Computed values

With rVV10, we obtain for HgSnSe [Cmme] a lowest q = 0 optical phonon frequency ν_opt (minus sign if imaginary) of -46.01 1/cm. With optPBE-vdW, we obtain for Al1 In3 Te8 [C2/m, monoclinic] (in the unit cell of AlIn3Se8) a density of electronic states g(E) within roughly 0.4 eV on either side of the Fermi level of 0.509 states/eV per atom. Calculations on Ag3 S2 Te2 V1 [Cmm2, orthorhombic] with r2SCAN meta-GGA (remark: doubtful) yield a CBM effective mass of 3.35 m_0. Calculations on Ag1 Au2 Mg3 Pd6 [C2/m, monoclinic] with DFT (PBEsol) yield a calculated band gap of 0.00 eV. With DFT-LDA, we obtain for IrCuAl2 [P-6m2] a calculated band gap of 0.00 eV. Calculations on Ag2 Hg1 Se4 Sn1 [I-42m, tetragonal] with DFT-LDA yield a cell volume per atom of 26.6 Å³ per atom. In the lab, Ag2 Hg1 Se4 Sn1 (Pmn21) shows a volume of 27.13 Å³/atom (diffraction). With SCAN+rVV10, we obtain for GaAl3PNAs2 [Cm] a cell volume per atom of 18.4 Å³ per atom. Calculations on Cl1 F1 I1 La1 [R3m, rhombohedral] (+1.5% equibiaxial strain in (0001)) with r2SCAN+D3(BJ) yield a cell volume per atom of 28.3 Å³ per atom. Calculations on Al1 Ga3 P4 [P-4m2, tetragonal] (+1.5% equibiaxial strain in (001)) with DFT (PBEsol) yield an elastic strain energy of 3.519 meV per atom and a mean in-plane normal stress in the tension-positive convention of 1.961 GPa. With PET-MAD-S 1.6 (machine-learned potential), we obtain for Ag2 Hf1 Ti1 [P4mm, tetragonal] a compression modulus of 125 GPa. With r2SCAN+D4, we obtain for As2 Ga5 P2 Sb1 [Imm2, orthorhombic] a CBM effective mass of 0.07 m_0. Calculations on Mo1 Ni2 Pt1 [I-4m2, tetragonal] with DFT (PBEsol) yield a density of electronic states g(E) within roughly 0.2 eV on either side of the Fermi level of 0.784 states/eV per atom, a Fermi-surface average of v_F of 3.036 10⁵ m/s, a VRH shear modulus G of 108.7 GPa, a modulus of elasticity (Hill average) of 288.2 GPa, an elastic stiffness c11 of 349.1 GPa and an elastic stiffness c12 of 245.6 GPa. Calculations on Mg1 O6 Sc2 Zn2 [R3m, rhombohedral] (in the unit cell of MgZn2In2O6) with r2SCAN meta-GGA (remark: without LO-TO splitting) yield a highest phonon wavenumber at q = 0 (without LO–TO splitting) of 638 1/cm. Calculations on RbCa3ZnPAs2 [Pmm2] with r2SCANh yield a calculated E_g (direct) of 0.925 eV. With LDA (VWN), we obtain for TiWMo2Si8 [P4/mmm] a density of electronic states g(E) within roughly 0.4 eV on either side of the Fermi level of 0.236 states/eV per atom. With DFT (PBEsol), we obtain for Pb7Sn3 [C2/m] a lowest q = 0 optical phonon frequency ν_opt (minus sign if imaginary) of 23.95 1/cm.